| formula | symmetry | system | theory | result | experiment |
|---|---|---|---|---|---|
| fluorite-type PtSn2 | Fm-3m | - | PBEsol | V/N 22.4 Å³ per atom | volume 22.25 Å³/atom (diffraction) |
| rock-salt NaF | Fm-3m | -1% uniaxial strain along [111] | PET-OMAD-S+D3(BJ) (machine-learned potential) | energy relative to the unstrained structure 0.254 meV/atom; σ_uniaxial (tensile > 0) -0.695 GPa | - |